First-principles data

HISS gives CuGa2Ni2RuTa2 (space group C222) a cell volume per atom of 13.6 Å³ per atom.
GGA-PBEsol predicts that C2InSeTi4 (space group P-6m2) (remark: without LO-TO splitting) has a highest optical phonon frequency at Γ of 629 cm-1.
r2SCAN+D3(BJ)-ATM predicts that Ga2SeTe2 (space group Cc) (under biaxial strain of -1.5% in the (010) plane) has a calculated Eg^dir of 1.432 eV. Measurements on unstrained Ga2SeTe2 (defect zincblende, vacancies without long-range order, F-43m) find a band gap of 1.27 eV (optical transmission and reflectance).
HSE06 hybrid DFT gives AuCu3 (space group Pmmm) a calculated band gap Eg of 0.00 eV. When AuCu3 (phase not stated) is measured, the band gap is 0 eV (metallic, no gap).
r2SCAN meta-GGA gives ordered ZnSe0.5S0.5 (space group P-4m2) a cell volume per atom of 21.1 Å³ per atom.
r2SCAN meta-GGA predicts that Br6GeLi2Sn (space group R3) has an elastic modulus C44 of 4.65 GPa, a ν_VRH of 0.286, an aggregate compressional wave velocity VP of 2.168 km/s, an isotropic aggregate VS of 1.187 km/s and an elastic Debye temperature θD of 126.8 K.
r2SCAN meta-GGA gives Ag3AuTe2 (space group R32) a unit-cell edge length a of 7.720 Å, a unit cell dimension c of 8.885 Å, a mass density of 8.428 g/cc, a mean nearest-neighbour distance of 2.756 Å and a mean separation ⟨d⟩ between tellurium and its 7 closest neighbors of 2.918 Å. Experiment gives Ag3AuTe2 (petzite, I4132) a density of 9.13 g/cm³.
PET-OMat-S (machine-learned potential) gives AlIrRuTa (space group Pmmm) (remark: without LO-TO splitting) a highest optical phonon frequency at Γ of 301 cm-1.
PET-MAD-S 1.6 (machine-learned potential) gives AlAs2Ga2P (space group I-4m2) an E_form of -0.52 eV/atom.
HSE03 gives In2NP (space group R3m) a N(E) within ~0.2 eV of EF of 0.081 states/eV per atom.
BEEF-vdW predicts that AsBGaN (space group Pmc21) has an E_form of -0.09 eV/atom.
DFT-LDA gives AlAs4Ga2In (space group I-4) a cell volume per atom of 23.5 Å³ per atom.
r2SCAN+D3(BJ)-ATM predicts that AgCuSnY2 (space group Pm) (remark: doubtful: the cell and its end members may not have kept one structure) has a mixing energy relative to Y2Cu2Sn and Y2Ag2Sn in the Cmmm structure of 15.00 meV/atom.
r2SCAN-L gives Ge2PtSe6 (space group C2/m) (remark: doubtful: it includes the strain energy of another functional's geometry) an E_form of -0.27 eV/atom.
MACE-MPA-0 (machine-learned potential) predicts that AsLi2Na (space group R3m) has a cell volume per atom of 21.7 Å³ per atom.
r2SCAN meta-GGA predicts that BRe (space group Pnma) has a N(E) within ~0.2 eV of EF of 0.480 states/eV per atom.